formula	space group	case	functional	remark	result	experiment
B3Ba5FO9	Pnma	-	r2SCAN	without LO-TO splitting	maximum zone-center phonon frequency (no LO-TO splitting) 1296 cm^-1	-
BaNi2Si2	Cmcm	-	r2SCAN	-	high-energy cut-off of the phonon spectrum 52 meV	-
CrMnO3	P-1	-	HSE06	-	high-frequency dielectric constant 5.58; refractive index 2.36; birefringence magnitude 0.273; sub-gap reflectivity R 0.164; clamped-ion polarisability 7.23 Å³ per formula unit	-
germanium(IV) selenide	Fdd2	-	r²SCAN+rVV10 and r²SCAN	-	maximum longitudinal piezoelectric coefficient e_33* 0.14 C m⁻²; maximum longitudinal piezoelectric strain coefficient 3.4 pC/N; largest shear piezoelectric strain coefficient 6.3 pC/N; absolute hydrostatic piezoelectric constant d_h 2.6 pC/N; effective g_33 along the optimum direction 48.1 mV m/N; highest electromechanical coupling constant K² (thickness mode) 0.7 %	-
half-Heusler ScNiSb	F-43m	-	r2SCAN	-	phonon cutoff frequency 269 cm^-1; highest zone-centre LO frequency 265 cm^-1; phonon band centre 184 cm^-1; Debye temperature from the mean phonon frequency 353 K; widest gap in the phonon density of states 22 cm^-1; phonon zero-point energy E_ZP 34.3 meV/atom	-
BiCuSe2	Pnma	at 300 kelvin	r²SCAN+rVV10	-	median velocity of phonons carrying heat along the worst-conducting direction 0.95 km s⁻¹; median lifetime of heat-carrying phonons along the direction of lowest thermal conductivity 33 ps	-
BO3Rh	R-3c	at 300 kelvin	r2SCAN	-	lattice thermal conductivity κ_L in the a direction 66 W/(m K); lattice thermal conductivity along the b axis 66 W/(m K); κ_L along c 58 W/(m K)	-
CuLa2Sb4	P-4m2	-	r2SCAN	-	λ_e-ph 0.39; share of the total EPC constant due to the three lowest-frequency phonon branches 24 %; superconducting critical temperature T_c 0.14 K; superconducting critical temperature T_c (anisotropic calculation) 0.84 K; critical temperature T_c estimated with McMillan's equation 0.17 K; Allen–Dynes T_c 0.17 K	-
IrSSn	P2_1/c	-	HSE06 with spin–orbit coupling	-	intrinsic σ/τ along the most conductive axis at 600 K 0.0083 ×10¹⁸ per Ω m s; intrinsic σ/τ along the most conductive axis at 900 K 0.16 ×10¹⁸ per Ω m s; undoped σ/τ along the second-best conducting axis at 600 K 0.0052 ×10¹⁸ per Ω m s; undoped σ/τ along the second-best conducting axis at 900 K 0.091 ×10¹⁸ per Ω m s; smallest principal value of intrinsic σ/τ at 600 K 0.0026 ×10¹⁸ per Ω m s; smallest principal value of intrinsic σ/τ at 900 K 0.047 ×10¹⁸ per Ω m s	-
Ba2TeO5	C2	-	r2SCAN	signs depend on the cell's orientation	piezoelectric polarisation per unit strain, e34 0.11 C m⁻²; piezoelectric polarisation per unit strain, e36 0.02 C m⁻²	-
LiI	Fm-3m	-	r²SCAN+rVV10	without LO-TO splitting	maximum zone-center phonon frequency (no LO-TO splitting) 145 cm^-1	LiI (Fm-3m): highest zone-centre phonon = 144 cm⁻¹ (film, far-infrared transmission)
2H-SnS2	P-3m1	-	r²SCAN+rVV10 and r²SCAN	-	position of the strongest Raman peak 318 cm^-1; Raman peak area percent (strongest line) 99; Raman efficiency of the strongest peak 6500 ×10⁻⁹ per cm per sr; combined scattering efficiency of all Raman-active modes 6500 ×10⁻⁹ per cm per sr; average high-frequency dielectric constant ε_∞ 6.72	electronic permittivity = 7.6 (in the basal plane, infrared reflectivity)
rock-salt lead sulphide	-	-	HSE06 with spin–orbit coupling	-	intrinsic Seebeck coefficient at 300 K with DOS scattering 23 uV/K; intrinsic Seebeck coefficient at 600 K with DOS scattering 10 uV/K; intrinsic Seebeck coefficient at 900 K with DOS scattering 1 uV/K	-
ZnInAlTe2Se2	P1	-	r2SCAN	signs depend on the cell's orientation	second-order NLO tensor element d14 -47.2 pm/V; second-order NLO tensor element d32 9.59 pm/V; second-order NLO tensor element d23 -8.60 pm/V; second-order NLO tensor element d11 -7.15 pm/V; second-order NLO tensor element d31 -6.98 pm/V; second-order NLO tensor element d22 -6.19 pm/V	-
Al2Se2Te	I4_1md	at 600 kelvin	r²SCAN+rVV10	-	upper cut-off frequency enclosing 50% of the integrated spectral thermal conductivity κ(ω) 25 cm^-1; upper cut-off frequency enclosing 90% of the integrated spectral thermal conductivity κ(ω) 110 cm^-1	-
GeScTb	I4/mmm	-	r2SCAN	-	single-axis rms displacement u_rms (Tb, 298 K) 0.082 Å; single-axis rms displacement u_rms (Sc, 298 K) 0.091 Å; single-axis rms displacement u_rms (Ge, 298 K) 0.081 Å	-
Al2Ge2O7	C2/c	-	r2SCAN	-	mean on-site interatomic force constant (IFC) for Al 380 N/m; mean on-site interatomic force constant (IFC) for Ge 611 N/m; mean on-site interatomic force constant (IFC) for O 320 N/m	-
epsilon-gallium(II) telluride	-	-	r²SCAN+rVV10 and r²SCAN	-	maximum longitudinal piezoelectric coefficient e_33* 0.11 C m⁻²; maximum longitudinal piezoelectric strain coefficient 1.9 pC/N; largest shear piezoelectric strain coefficient 3.9 pC/N; absolute hydrostatic piezoelectric constant d_h 0.0 pC/N; effective g_33 along the optimum direction 18.5 mV m/N; highest electromechanical coupling constant K² (thickness mode) 0.2 %	-
PtSe4Sn	C2/m	at 300 kelvin	r²SCAN+rVV10	-	median speed of heat-carrying phonons along the highest-κ direction 2.1 km s⁻¹; median lifetime of heat-carrying phonons along the direction of highest thermal conductivity 29 ps	-
BiFeNi2O6	R3	-	r²SCAN+U and HSE06	signs depend on the cell's orientation	piezoelectric polarisation per unit strain, e11 0.12 C m⁻²; piezoelectric polarisation per unit strain, e14 0.00 C m⁻²; piezoelectric polarisation per unit strain, e15 -0.50 C m⁻²; piezoelectric polarisation per unit strain, e22 -0.25 C m⁻²; piezoelectric polarisation per unit strain, e31 0.12 C m⁻²; piezoelectric polarisation per unit strain, e33 0.36 C m⁻²	-
AlCoCuSe4	P4_122	-	r2SCAN	without LO-TO splitting	maximum zone-center phonon frequency (no LO-TO splitting) 326 cm^-1	-
AlSiP	P3m1	-	r²SCAN with spin–orbit coupling	-	Seebeck coefficient S of the undoped material at 600 K -280 uV/K; Seebeck coefficient S of the undoped material at 900 K -203 uV/K	-
silver fluorophosphate	C2/c	p-type carriers	r²SCAN with spin–orbit coupling	The undoped crystal's own electrons and holes change the coefficient by 10 μV/K or more up to 10¹⁸ per cm³ at 900 K, and the second set's often at heavier doping and lower temperature too. Those values hang on the gap, and on giving electrons and holes the same relaxation time. r2SCAN usually makes a gap too narrow. HSE06 gives these bands a gap of 2.65 eV; The holes are so heavy that they may hop rather than move in bands, which the calculation assumes	thermoelectric power (TEP) at 600 K with doping of 1e+18 per cubic centimetre 791 uV/K; thermoelectric power (TEP) at 600 K with doping of 1e+19 per cubic centimetre 593 uV/K; thermoelectric power (TEP) at 600 K with doping of 1e+20 per cubic centimetre 394 uV/K; thermoelectric power (TEP) at 600 K with doping of 1e+21 per cubic centimetre 190 uV/K	-
Ca2HfS4	Cmmm	at 300 kelvin	r2SCAN	-	a-axis κ_ph within one 100 nm crystallite 3.0 W/(m K); phonon thermal conductivity in the b direction inside one 100 nm grain 2.6 W/(m K); lattice thermal conductivity κ_L of an individual 100 nm crystallite along the c axis 6.2 W/(m K)	-
fluorite-type strontium dichloride	Fm-3m	p-type carriers	r²SCAN with spin–orbit coupling	-	thermoelectric power (TEP) at 300 K with doping of 1e+18 per cubic centimetre 671 uV/K; thermoelectric power (TEP) at 300 K with doping of 1e+19 per cubic centimetre 473 uV/K; thermoelectric power (TEP) at 300 K with doping of 1e+20 per cubic centimetre 279 uV/K; thermoelectric power (TEP) at 300 K with doping of 1e+21 per cubic centimetre 110 uV/K	-
anti-bixbyite trimagnesium diphosphide	-	-	r2SCAN	-	Mg phonon band center 238 cm^-1; P phonon band center 255 cm^-1	-
Cu2In2STe3	C2	-	r²SCAN and r²SCAN+rVV10	-	highest infrared-active longitudinal optical mode frequency 297 cm^-1	-
Ga2LaRh3	P6/mmm	-	r2SCAN	-	position of the strongest Raman peak 179 cm^-1	-
AsInSe	Pnma	-	HSE06 with spin–orbit coupling	-	intrinsic σ/τ at 600 K 6e-05 ×10¹⁸ per Ω m s; intrinsic σ/τ at 900 K 0.0058 ×10¹⁸ per Ω m s	-
germanium monoarsenide	R3m	at 300 kelvin	r²SCAN+rVV10	-	lattice contribution to the thermal conductivity 30 W/(m K); lattice thermal conductivity κ_pure of isotopically pure material 32 W/(m K); phonon thermal conductivity κ_ph in grains of size 100 nm 12 W/(m K); thermal diffusivity due to phonons 19 mm²/s; C_V/V 1.60 MJ/(m³ K); heat-capacity-weighted relative anharmonic linewidth (% of phonon frequency) 0.59	-
DyCl3	Cmcm	-	r²SCAN+rVV10	-	single-axis rms displacement u_rms (Dy, 298 K) 0.103 Å; single-axis rms displacement u_rms (Cl, 298 K) 0.111 Å	-
distrontium silicate	Fddd	at 600 kelvin	r2SCAN	-	upper cut-off frequency enclosing 50% of the integrated spectral thermal conductivity κ(ω) 62 cm^-1; upper cut-off frequency enclosing 90% of the integrated spectral thermal conductivity κ(ω) 167 cm^-1	-